Calculated properties

With r²SCAN+U, we obtain for BaPuTiO₆ (P-31c) a calculated smallest direct band-gap energy Eg,dir of 1.16 eV and a calculated Eg (with SOC) of 0.88 eV.
Calculations on Cs₂CeAsS₃Cl₂ (Pnma) with r²SCAN+rVV10 yield a calculated smallest direct band-gap energy Eg,dir of 0.92 eV.
With hybrid DFT (HSE06), we obtain for Sr5(PO4)3F (P63/m) a calculated smallest direct band-gap energy Eg,dir of 7.15 eV and a calculated Eg (with SOC) of 7.13 eV.
Calculations on InPS₄ (I-4) with hybrid DFT (HSE06) yield a calculated smallest direct band-gap energy Eg,dir of 3.61 eV and a calculated Eg (with SOC) of 3.50 eV. Experiment gives it a band gap of 3.44 eV.
Calculations on ZnNpF₆·3H₂O (C2/c) with hybrid DFT (HSE06) yield a calculated smallest direct band-gap energy Eg,dir of 3.90 eV.
With hybrid DFT (HSE06), we obtain for Ti₄O₇ (P1) a calculated smallest direct band-gap energy Eg,dir of 1.25 eV.
With DFT (r2SCAN), we obtain for KNaPtP₂ (Cmcm) a calculated smallest direct band-gap energy Eg,dir of 0.68 eV and a calculated Eg (with SOC) of 0.39 eV.
Calculations on NdPuN2I (P21/m) with DFT (r2SCAN) (remark: 4f levels left out) yield a calculated smallest direct band-gap energy Eg,dir of 0.74 eV and a calculated Eg (with SOC) of 0.60 eV.
With hybrid DFT (HSE06), we obtain for ordered MgIn₀.₅Al₀.₅F₄ (C2/m) a calculated smallest direct band-gap energy Eg,dir of 4.85 eV and a calculated Eg (with SOC) of 4.62 eV.
Calculations on InOF (Pbcm) with hybrid DFT (HSE06) yield a calculated smallest direct band-gap energy Eg,dir of 2.76 eV and a calculated Eg (with SOC) of 2.76 eV.
Calculations on Na₂CaPuSe₄ (P2/m) with hybrid DFT (HSE06) yield a calculated smallest direct band-gap energy Eg,dir of 1.49 eV.
With hybrid DFT (HSE06), we obtain for C₃H₃CuN₂ (P2₁/c) a calculated smallest direct band-gap energy Eg,dir of 4.10 eV and a calculated Eg (with SOC) of 3.89 eV.
With hybrid DFT (HSE06), we obtain for RaLaCo2O5 (C2/m) a calculated smallest direct band-gap energy Eg,dir of 2.76 eV and a calculated Eg (with SOC) of 2.23 eV.
Calculations on wurtzite InP (P63mc) with GW (G0W0@r²SCAN) yield a calculated smallest direct band-gap energy Eg,dir of 1.53 eV, a quasiparticle weight at the valence band maximum of 0.76, a quasi-particle pole strength at the conduction band bottom of 0.79, a calculated Eg (with SOC) of 1.50 eV and a calculated minimum direct band gap with spin-orbit coupling of 1.50 eV. In experiments on InP (P63mc), the band gap is 1.42 eV (nanostructure, 300 K, photoluminescence).
With hybrid DFT (HSE06), we obtain for V₄Cr₂C₃S₃ (C2/c) a calculated smallest direct band-gap energy Eg,dir of 1.24 eV.
Calculations on C₁₃H₁₃Br₃O₃ (P-1) with hybrid DFT (HSE06) yield a calculated smallest direct band-gap energy Eg,dir of 4.39 eV and a calculated Eg (with SOC) of 4.39 eV.